Calculated properties

Mg2BiN (Pnma) was studied in HSE06, where its magnetic moment equals 0.00 μB/atom.

Within derived from AMSET without the carriers' screening of phonons (r2SCAN's bands fitted to HSE06's, with spin-orbit coupling), and from the phonons' Boltzmann equation (r2SCAN), columbite-type MgV2O6 is found to have a peak figure of merit with electrons at 900 K for the lattice scaled from 300 K of 0.0451.

Within r2SCAN, the (010) Ca2Ga3Ge surface (Pmm2) is found to have a surface energy of 1.08 J/m2.

thortveitite (Sc2Si2O7) (temperature: 300) was studied in r2SCAN, where its lattice thermal conductivity in its best direction at 300 K by the Boltzmann equation in r2SCAN equals 10.73 W/(m K), its mean lattice thermal conductivity with one isotope of each element at 300 K by the Boltzmann equation in r2SCAN equals 9.92 W/(m K), its share of the heat-carrying phonons' scattering that is by four-phonon collisions at 300 K by the Boltzmann equation in r2SCAN equals 15.1 %, its free path beyond which half of the heat is carried at 300 K by the Boltzmann equation in r2SCAN equals 43.9 nm, its lattice thermal conductivity along a at 300 K by the Boltzmann equation in r2SCAN equals 9.95 W/(m K) and its lattice thermal conductivity along b at 300 K by the Boltzmann equation in r2SCAN equals 9.26 W/(m K). In the lab, it shows a thermal conductivity of 9.3 W/(m K) (polycrystal, 295 K, steady-state thermoreflectance).

MgCdBr4 (R-3m) was studied in r2SCAN+rVV10, where its shear modulus equals 11 GPa and its Young's modulus equals 28 GPa.

Within r2SCAN+rVV10, Pb4SnTeS4 (R3m) is found to have a density of 7.34 g/cm³, an energy above competing phases of 28 meV/atom and a cohesive energy of 3.65 eV/atom.

Within r2SCAN, Sc5Pt2 (Ibam) is found to have a density of 7.12 g/cm³, an energy above competing phases of 25 meV/atom, a cohesive energy of 5.37 eV/atom and a states at Fermi level of 0.93 per eV per atom.

La2Al2Ge3 (R-3m) (spin-orbit: if heavy) was studied in r2SCAN with the coupling to phonons, where its Sommerfeld coefficient γ in r2SCAN, with any correction for spin-orbit coupling equals 4.47 mJ/(mol K²).

Fe-langasite Sr3Fe3NbSi2O14 was studied in r2SCAN+U (remark: the magnetic order is undecided), where its magnetic moment equals 0.22 μB/atom.

cubic BAs was studied in r2SCAN with the gap of HSE06, with independent particles, where its highest principal long-wave refractive index equals 2.91 and its energy of the single oscillator that stands for its dispersion equals 6.6 eV.

Within r2SCAN, the (100) ZrTiC surface (C2/m) is found to have a work function of 4.45 eV.

Within r2SCANh, V2P3O10 (P2_1/m) is found to have a calculated band gap of 1.64 eV.

Within r2SCAN+rVV10, Au2SiTe2Se (Imm2) is found to have a shear modulus of 16 GPa and a Young's modulus of 43 GPa.

Within r2SCAN, Y3Te2 (R-3m) is found to have a density of 5.57 g/cm³, an energy above competing phases of 63 meV/atom, a cohesive energy of 4.57 eV/atom and a states at Fermi level of 0.59 per eV per atom.

Na2SiO3 (Cmc21) was studied in the Bethe-Salpeter equation (on r2SCAN's bands), where its binding energy of the lowest singlet exciton by the Bethe-Salpeter equation equals 1.289 eV, its height of the lowest singlet exciton above the lowest triplet equals 222.5 meV, its best-polarised oscillator strength of the first bright exciton equals 1.49 per nm³, its total oscillator strength of the first bright exciton equals 0.50 per nm³, its separation of the lowest singlet from the first that isn't dark equals 0.000 meV and its height of the first bright exciton above the lowest singlet equals 0.000 meV.

Within Meep, on r2SCAN with the gap of HSE06, low-temperature GeS2 (Fdd2) is found to have an efficiency of a flat lens's zone at 633 nm of 48.5 %.

La4Pt3Te (P6_3/mmc) was studied in r2SCAN+rVV10, where its calculated band gap equals 0.00 eV.

Within Meep, on r2SCAN, BiIn2O5 (C2/c) is found to have a contrast of the mask's dense lines of 100 % and a mask's difference in best focus between two pitches of 12.1 nm.

Within r2SCAN, Ti4MnRu3 (P4/mmm) (remark: the magnetic order is undecided) is found to have a largest atomic moment of 2.58 μB, a magnetisation of 0.11 T, a size of the spin polarisation at Fermi level of 24 % and a lead of parallel spins over the best other order of 5 meV per magnetic atom.

Within r2SCAN, PbSb2O6-type MnSb2O6 is found to have a bulk modulus of 131 GPa.

Within G0W0 with the Bethe-Salpeter equation (from r2SCAN), SrGa2Sb2O7 (R32) (remark: estimated for the indirect exciton, with the direct one at 4.75 eV) is found to have a calculated optical gap by G0W0 and the Bethe-Salpeter equation of 4.62 eV.

Within r2SCAN, the (10-12) hexagonal InGaO3 surface (P6_3/mmc) is found to have a surface energy of 1.42 J/m2.

Within r2SCAN, the (110) surface of Hf2IrN2 (I4/mmm) is found to have a work function of 3.46 eV.

Li2TiSiO5 (Pnma) (temperature: 300) was studied in Boltzmann equation in r2SCAN, where its mean lattice thermal conductivity in r2SCAN at 300 K equals 3.8 W/(m K), its lattice thermal conductivity in its worst direction at 300 K by the Boltzmann equation in r2SCAN equals 2.93 W/(m K), its ratio of the best direction's lattice thermal conductivity to the worst's at 300 K by the Boltzmann equation in r2SCAN equals 1.61, its mean width of the phonons, as a share of their frequency, at 300 K by the Boltzmann equation in r2SCAN equals 5.74 % and its share of the lattice thermal conductivity that is tunnelling between modes at 300 K by the Boltzmann equation in r2SCAN equals 20.49 %.